DFT results

MACE-MPA-0+D3(BJ) (machine-learned potential) run on monoclinic Ba2BiTaO6 finished: V/N = 16 Å³ per atom
r2SCAN+rVV10+SOC run on C18H14O2Se2 (space group #2), (010)-plane biaxial strain: +0.75% (remark: doubtful) finished: m_e* = 1.21 m_0
DFT (LDA) run on VMn2 (space group #139) finished: V/N = 11 Å³ per atom
HSE06+D3(BJ) run on 1T-TiS2, +3% shear deformation between [1-100] and [11-20] (remark: doubtful) finished: calculated lowest direct bandgap = 1.028 eV
LC-ωPBE run on double perovskite Ca3WO6, uniaxial [100] strain of +2.4% finished: calculated lowest direct bandgap = 10.26 eV, median energy of optical excitations = 15.74 eV
rVV10 run on AgNCO (space group #11) finished: V/N = 15 Å³ per atom; vs observed: volume = 14.89 Å³/atom (diffraction)
SevenNet-0 (machine-learned potential) run on Co3Fe5 (space group #25) (remark: doubtful: it relaxed to a cell whose proportions differ from the given one's by over 8%) finished: E_f = 0.0 eV atom⁻¹
HSEsol run on Sr4SbAsBr2 (space group #11) finished: calculated lowest direct bandgap = 1.456 eV
PET-OMAD-S (machine-learned potential) run on LaAlGe (space group #187) finished: frequency of the lowest Γ-point optical mode (negative values denote imaginary frequencies) = 36.40 cm^-1
rev-vdW-DF2 run on Ag9InSn2 (space group #187), (0001)-plane biaxial strain: +1.5% finished: DOS within ~0.4 eV of E_F = 0.309 states/eV per atom
DFT-HSE06 run on MnAgF6 (space group #148), same cell size and shape as ReAgF6 finished: magnetic moment = 0.5 Bohr magnetons per atom
DFT-PBEsol run on Pd3Fe7 (space group #12), magnetic ordering: ferromagnetic finished: magnetic moment = 2.0 Bohr magnetons per atom